DFT results

- CaCo2P2, (100) film, about 8 Å thick (on the ordered crystal's own axes), with Sr for the outermost Ca: DFT-HSE06 calculated E$_{gap}$ 0.0 eV
- rhombohedral CaNbO$_3$(11$\bar{2}$0) surface in R3c, #161, 8.3-Å-thick slab: DFT-HSE06 calculated E$_{gap}$ 0.0 eV
- HgAsP, film with its surfaces parallel to the (11$\bar{2}$0) planes, approximately 9 Å thick, indexed in the unit cell of the ordered structure: HSE12s calculated E$_{gap}$ 0.3 eV
- tetragonal Rh$_5$Zn(101) surface in P4/mmm, #123, 10.5-Å-thick slab: HSE12s calculated E$_{gap}$ 0.0 eV
- monoclinic HfZrTaTe$_4$Se$_2$ in Cm, #8: rVV10 calculated E$_{gap}$ 0.0 eV
- MoNi2 in I4/mmm, (001) surface, 21.5 Å film: DFT-PBEsol calculated E$_{gap}$ 0.0 eV
- trigonal Mn$_2$NiO$_8$ in P$\bar{3}$, #147, two-dimensional (2D) nanosheet, 1 layer thick: rVV10 calculated E$_{gap}$ 0.5 eV
- monoclinic La$_2$Bi$_2$O$_4$TeSe in Pm, #6: DFT-PBEsol calculated E$_{gap}$ 1.7 eV
- rhombohedral MgZn$_3$C$_4$N$_8$ in R$\bar{3}$m, #166: DFT (LDA) calculated E$_{gap}$ 1.8 eV
- Cs4CuAg3O4 in Fmm2: r2SCAN+D3(BJ) calculated E$_{gap}$ 1.5 eV
- monoclinic Ti$_2$Cr$_2$C$_3$(001) surface in C2/m, #12, 4.8-Å-thick slab: DFT-HSE06 calculated E$_{gap}$ 0.0 eV
- CoNi3 in P4/mmm: vdW-DF2 calculated E$_{gap}$ 0.0 eV
- hexagonal Sc$_4$InC$_2$S(11$\bar{2}$0) surface in P$\bar{6}$m2, #187, 5.0-Å-thick slab: HISS calculated E$_{gap}$ 0.0 eV
- trigonal MgCd$_2$HgTe$_4$ in P3m1, #156: DFT-r2SCAN calculated E$_{gap}$ 0.7 eV
- orthorhombic La$_4$Pt$_2$Pd$_2$As$_3$P in Imm2, #44: DFT-HSE06 calculated E$_{gap}$ 0.0 eV
- tetragonal BaCuNiP$_4$ in I$\bar{4}$m2, #119: DFT-HSE06 calculated E$_{gap}$ 0.0 eV
- orthorhombic V$_2$Ru$_2$Ga(001) surface in Cmcm, #63, 8.3-Å-thick slab: HISS calculated E$_{gap}$ 0.0 eV
- PbCu2O3 in Cmmm: DFT-r2SCAN calculated E$_{gap}$ 0.0 eV
- monoclinic AgP$_3$O$_8$(110) surface in C2/m, #12, 8.2-Å-thick slab: HISS calculated E$_{gap}$ 6.0 eV
- Mg5STe4 in I-4m2, (100) surface, 9.0 Å film: optB86b-vdW (remark: doubtful: the cells may differ in a second way, such as a distortion that only some of them made, so their differences needn't come from the stated change) calculated E$_{gap}$ 2.4 eV
- BaMnRhP2(100) surface in I-4m2, d_slab = 5.9 Å: HISS calculated E$_{gap}$ 0.0 eV
- tetragonal Nb$_5$W$_2$(100) surface in I4/mmm, #139, 8.0-Å-thick slab: DFT-HSE06 calculated E$_{gap}$ 0.0 eV
- tetragonal Hf$_2$TaIr(110) surface in P4/mmm, #123, 6.9-Å-thick slab: DFT-HSE06 calculated E$_{gap}$ 0.0 eV
- tetragonal Ta$_2$NbAl$_2$(100) surface in P4/mbm, #127, 13.9-Å-thick slab: DFT-r2SCAN calculated E$_{gap}$ 0.0 eV
- CoPtGe4 in R-3m, (11-20) surface, 8.1 Å film: DFT-HSE06 calculated E$_{gap}$ 0.0 eV
- wolframite-type MgMoO$_4$(010) surface, 11.4-Å-thick slab: DFT-r2SCAN calculated E$_{gap}$ 3.1 eV [lab value: MgMoO4 (C2/m): optical gap = 4.97 eV (the energy at which the edge's Urbach tails converge, from 100 to 500 K, by optical absorption, on a single crystal)]
- MgZrNi in P-62m: PBEsol+DMFT calculated E$_{gap}$ 0.0 eV
- cubic Cd$_4$Te$_3$Se in P$\bar{4}$3m, #215: HSE06@PBE calculated E$_{gap}$ 1.2 eV
- 1T-TaS$_2$, two-dimensional (2D) nanosheet, N = 3 layers: vdW-DF-cx calculated E$_{gap}$ 0.0 eV
- monoclinic IrSbAs in P2$_1$/c, #14: DFT-HSE06 calculated E$_{gap}$ 1.3 eV [lab value: IrSbAs (phase not stated): band gap = 0.4 eV (ceramic, approximate thermal gap, sintered sample, data up to 800 K, resistivity versus temperature)]
- monoclinic Mg$_2$ZnN$_2$(100) surface in C2/m, #12, 18.5-Å-thick slab: HISS calculated E$_{gap}$ 2.2 eV
- monoclinic Ba$_2$Sr$_4$N$_3$H$_3$ in C2/m, #12: RS-DDH calculated E$_{gap}$ 2.9 eV